According to r2SCAN meta-GGA, HgCdSSe in #156 has an average volume per atom of 27 Å^3/atom.
At the HSE06 hybrid DFT level, P substituting for S (site 1 of 2) in La4PtSeS2 in P2/m (1 in 8) shows a ΔE$_{sub}$ of 1.1 eV.
At the HSE06 hybrid DFT level, boron at the nitrogen position (next to 3 Hf and 3 Sc) in Hf$_{3}$Sc$_{5}$N$_{8}$ in #166 (1-in-16 replacement) shows a ΔE$_{sub}$ of 3.2 eV.
According to HSE06 hybrid DFT, the (100) surface of Cd5HgTe6 in C2 (13.8 Å film) has an ionization energy of 5.6 eV.
According to HSE06 hybrid DFT, tin at the nickel position (4-fold site) in Ni$_{5}$CuSe$_{8}$ in #216 (20% Sn doping) has an electronic DOS in a window of about ±0.4 eV centered on the Fermi energy of 0.454 states/eV per atom.
According to r2SCAN meta-GGA, WMo$_{7}$Ta in #44 has a calculated density of 11.99 g/cm³, a nearest-neighbor distance averaged over all atoms of 2.723 Å, a lattice parameter a of 3.170 Å, a unit cell dimension b of 9.516 Å, a cell parameter along the c axis of 9.514 Å and an average nearest-neighbor distance around W (CN = 8) of 2.745 Å.
According to r2SCAN meta-GGA, TaNbAs4 in P2/m has a formation enthalpy of -0.6 eV/atom.
According to PBEsol+D3, Ga$_{2}$InAl$_{5}$P$_{2}$As$_{6}$ in #8 (remark: doubtful: it includes the strain energy of another functional's geometry) has a formation enthalpy of -0.4 eV/atom.
At the r2SCAN+SOC level, In3AlAs2Sb2 in R3m shows a calculated electronic gap between occupied and empty levels of 0.022 eV.
According to PET-OMAD-S (machine-learned potential), Cu$_{2}$Y$_{2}$Mg in #127 has an average volume per atom of 21 Å^3/atom. Experimentally, it has a volume of 21.76 Å³/atom (diffraction).
At the r2SCAN meta-GGA level, the Au$_{6}$NiPd(100) surface in #139 (8.1 Å slab) (remark: doubtful) shows an electronic DOS in a window of about ±0.2 eV centered on the Fermi energy of 0.630 states/eV per atom.
According to r2SCAN meta-GGA, a neutral cesium vacancy defect in MnCuCs$_{2}$Cl$_{6}$ in #139 (supercell size: 30 atoms) has a total spin magnetic moment of the cell of 11 μB and a maximum atom-resolved spin moment of 3.975 μB.
According to r2SCAN meta-GGA, a (10-10) film of Pt3GeBi5 (about 11 Å thick (on the ordered crystal's own axes)) has a work function of 4.3 eV.
At the DFT-LDA level, the (001) surface of CoPt in P4/nmm (14.4 Å film) shows a work function of 5.6 eV.
At the GGA-PBEsol level, Ga$_{6}$Ni$_{2}$Ru$_{3}$Co in #107 shows an electronic DOS in a window of about ±0.4 eV centered on the Fermi energy of 0.484 states/eV per atom and an energy of mixing ΔE$_{mix}$ (reference states: Co$_{2}$NiGa$_{3}$ and Ru$_{2}$NiGa$_{3}$, both in space group P4/mmm) of -0.564 meV atom⁻¹.
According to r2SCAN meta-GGA, BiAg$_{4}$Li$_{2}$Rb$_{6}$Sb$_{3}$ in #8 has an average volume per atom of 35 Å^3/atom.
At the GGA-PBEsol level, neutral aluminum on the strontium site (16-fold site) in Al$_{2}$Pd$_{7}$Sr$_{3}$ in #12 (36-atom cell, μ$_{i}$ = μ$_{i}$(pure element)) shows a formation energy of 1.2 eV.
At the HSE06 hybrid DFT level, the (110) surface of PuTe in Fm-3m (6.5 Å film) (remark: doubtful: it includes the strain energy of another functional's geometry) shows a specific surface energy of 0.2 J m-2.
According to DFT-LDA, the ZnRhHfSc(110) surface in #99 (4.6 Å slab) has a work function of 3.5 eV.
According to WC, the (110) surface of Y2PtAg in P4/mmm (5.0 Å film) (remark: doubtful: it includes the strain energy of another functional's geometry) has a specific surface energy of 1.2 J m-2.
According to HSE12, Zn$_{2}$SrBa in #160 has an electronic DOS in a window of about ±0.4 eV centered on the Fermi energy of 0.747 states/eV per atom.
According to SevenNet-l3i5 (machine-learned potential), the VNbHf$_{2}$N$_{4}$(010) surface in #8 (4.7 Å slab) has a specific surface energy of 2.4 J m-2.
At the r2SCAN+D3(BJ) level, vanadium at the tantalum position in thoreaulite (SnTa$_{2}$O$_{6}$) (25% V doping) shows a calculated largest eigenvalue gap in the neighborhood of the Fermi level of 1.122 eV and a calculated electronic gap between occupied and empty levels of 1.122 eV.
At the r2SCAN+rVV10 level, Ca2ScPd4Ge3 in P-4m2 shows an electronic DOS in a window of about ±0.4 eV centered on the Fermi energy of 0.543 states/eV per atom.
According to GGA-PBEsol, a neutral gold vacancy defect (next to 3 Au and 11 Nb) in Au$_{3}$Nb$_{13}$ in #38 (supercell size: 32 atoms) has an electronic DOS in a window of about ±0.4 eV centered on the Fermi energy of 0.912 states/eV per atom.
According to r2SCAN+rVV10, antimony at the silicon position (4-fold site) in NiZr$_{2}$Si$_{2}$ in #12 (1-in-12 replacement) has a ΔE$_{sub}$ of 1.1 eV.
According to HSE06 hybrid DFT, the (110) surface of Cu2HgGeS2Se2 in Fmm2 (8.4 Å film) has an ionization energy of 5.9 eV.
At the r2SCAN meta-GGA level, Cu$_{2}$AgPd$_{3}$ in #164 shows a lattice parameter a of 2.751 Å, a cell parameter along the c axis of 13.03 Å, a calculated density of 10.77 g/cm³, a nearest-neighbor distance averaged over all atoms of 2.633 Å and a minimum interatomic distance of 2.608 Å.
At the HSE06 hybrid DFT level, lanthanum at the yttrium position in Ru$_{2}$YCP in #15 (1-in-6 replacement) shows a ΔE$_{sub}$ of 0.5 eV.
At the GGA-PBEsol level, PtPd$_{3}$Ge$_{2}$ in #15 (remark: doubtful: it relaxed to a cell whose proportions differ from the given one's by over 8%) shows a softest optical mode frequency at q = 0 (negative if unstable) of 42.10 1/cm.
According to r2SCAN+D3(BJ), a neutral oxygen vacancy defect (next to 1 Ir) in Bi$_{2}$IrLiO$_{6}$ in #146 (30-atom cell, μ$_{i}$ = μ$_{i}$(pure element)) has a formation energy of 3.0 eV.
At the r2SCAN+D3(BJ) level, neutral magnesium on the silver site in Ag$_{4}$Mg$_{2}$Ba in #139 (28-atom cell, μ$_{i}$ = μ$_{i}$(pure element)) shows a formation energy of 0.3 eV.